* A15 IrV3: r²SCANh volume 13.3 Å³ per atom [experiment: volume = 13.70 Å³/atom (diffraction)]